Formula & Symmetry & Method & Average volume per atom [Å^3/atom] & experimental value \\
\hline
Sc2AlHf2N3 & P63/mmc & r²SCAN & 13.5 & - \\
In$_2$HgGeN$_4$ & I$\bar{4}$2m & r²SCAN & 14.5 & - \\
Mn$_3$Li$_2$F$_8$ & P4$_3$32 & r2SCAN+U & 12.2 & - \\
Tm$_2$BaO$_4$ & Cmcm & r²SCAN & 15.1 & - \\
Pd$_2$LaGe & Pnma & r²SCAN & 19.9 & - \\
Zn$_2$CdMgTe$_4$ & I$\bar{4}$ & r²SCAN & 31.4 & - \\
GaBaN & P4/nmm & HSE & 22.1 & - \\
SnZnCu$_2$Se$_2$S$_2$ & Fmm2 & r²SCAN & 21.4 & - \\
Al$_4$Fe$_3$Mn$_2$ & I4/mmm & r²SCAN & 12.9 & - \\
1T-ZrSe$_2$ & - & r2SCAN+D4 & 26.1 & - \\
GdPd3 & Pm-3m & r²SCAN & 17.4 & volume = 16.98 Å³/atom (diffraction) \\
MoYC$_2$ & Pnma & GGA-PBEsol & 12.7 & - \\